Computed values

Formula, Space group, System, Theory, Remark, Result, measured
orthorhombic SrCuO2, -, "under biaxial strain of -1.5% in the (001) plane, other dimensions fixed", PBE, -, mean distance to the nearest neighbour 2.023 Å; shortest distance from O to its first shell of neighbours 1.887 Å; longest distance from O to its first shell of neighbours 1.998 Å, -
magnesium oxide, -, +1% (001) biaxial strain, rigid-ion Morse (force field), -, volume 9.7 Å³/atom, unstrained MgO (Fm-3m): volume 9.34 Å³/atom (diffraction)
spinel CdCr2S4, Fd-3m, no spin, PBEsol, -, theoretical band gap 0.00 eV, "CdCr2S4 (spinel, Fd-3m): optical gap 1.6 eV (300 K, approximate)"
Sr2ZrNbO6, P4/mmm, initial space group P4/mmm, r2SCAN, -, lattice constant a 4.093 Å; lattice constant c 8.200 Å; density 5.503 g/cm³; mean distance to the nearest neighbour 2.202 Å; shortest distance from Nb to another atom 2.007 Å, -
LiCuMnO2, Pnma, -, PBE+U, -, volume 11.3 Å³/atom, -
NaTi2CAs, P4mm, -2.4% [100] uniaxial strain, PBEsol, -, "energy relative to the unstrained cell 3.648 meV/atom; uniaxial stress, positive in tension -2.463 GPa", -
Hf5ZrN6, C2/m, -, PET-OMAD-S (machine-learned potential), -, shear modulus (Hill average) 153.0 GPa; Young's modulus (Hill average) 383.9 GPa; Poisson's ratio (Hill average) 0.254; longitudinal speed of sound in a polycrystal 5.996 km/s; transverse speed of sound in a polycrystal 3.441 km/s; elastic Debye temperature 505.1 K, -
Sc2YAlN4, Cm, using the Sc2InAlN4 cell parameters, PBE, -, mean distance to the nearest neighbour 2.154 Å; mean distance from the Y site to its 6 nearest neighbours 2.323 Å, -
MgZn4S4Se, R3m, +4.5% uniaxial strain along [0001], MACE-MPA-0 (machine-learned potential), -, volume 22.1 Å³/atom, -
Si3C2Ge, Cm, -, PET-MAD-S 1.6 (machine-learned potential), -, lowest optical phonon at the zone centre (negative if imaginary) 116.8 cm⁻¹, -
SnSSe, P3m1, -, r²SCAN+rVV10, doubtful: it includes the strain energy of another functional's geometry, formation energy -0.51 eV/atom, -
3C-SiC, F-43m, "+4.5% biaxial strain in the (001) plane, other dimensions held", PBE+D3, -, mean electronic relative permittivity 7.255; long-wavelength refractive index (mean over directions) 2.693; birefringence (extraordinary less ordinary index) -0.041, "unstrained SiC (3C, F-43m): electronic permittivity 6.52 (300 K); unstrained SiC (cubic, F-43m): refractive index 2.65 (at 589 nm); unstrained SiC (phase not stated): size of the birefringence 0.043 (single crystal, at 589 nm)"
Ga4TeSeS2, R3m, -, PBE+D3(BJ), -, electron effective mass 0.14 m_e, -
In2PBi, R3m, -, PBE, -, density 5.923 g/cm³; mean distance to the nearest neighbour 2.684 Å; lattice constant a 4.506 Å; lattice constant c 22.47 Å; mean distance from the Bi site to its 4 nearest neighbours 2.899 Å, -
CdZnW2O8, P2, +1% uniaxial strain along [010], PBEsol, -, volume 11.8 Å³/atom, -
CrCo3Tl2Se4, P-4m2, +1.2% shear strain between [110] and [001], rev-vdW-DF2, doubtful, magnetic moment 0.37 μB/atom, -
body-centered cubic tin, -, -, PET-OMAD-S (machine-learned potential), -, energy relative to the P63/mmc structure -4.26 meV/atom, -
Cu3Ga2AlO6, C2/m, -, mBJ, doubtful, hole mass (harmonic mean over directions) 2.609 m_e, -
ZrWO4, Pc, -, PBEsol, -, density of states within about 0.4 eV of the Fermi level 0.372 states/eV per atom, -
CsCaHfNbO6, F-43m, -, PBEsol, -, formation energy -2.88 eV/atom, -
K2ClBr, P4mm, -, LDA, -, volume 25.6 Å³/atom, -
CuZnO2, P3m1, -, MACE-MPA-0 (machine-learned potential), -, lowest optical phonon at the zone centre (negative if imaginary) 67.97 cm⁻¹, -
SnBiGaSe4, -, 2D slab, PBE, doubtful, ionization potential 5.37 eV, -
Ru3CoAl6, P3m1, +0.5% [1-100] uniaxial strain, PBEsol, -, "density of states within about 0.2 eV of the Fermi level 0.506 states/eV per atom; energy relative to the unstrained cell 0.195 meV/atom; uniaxial stress, positive in tension 0.861 GPa", -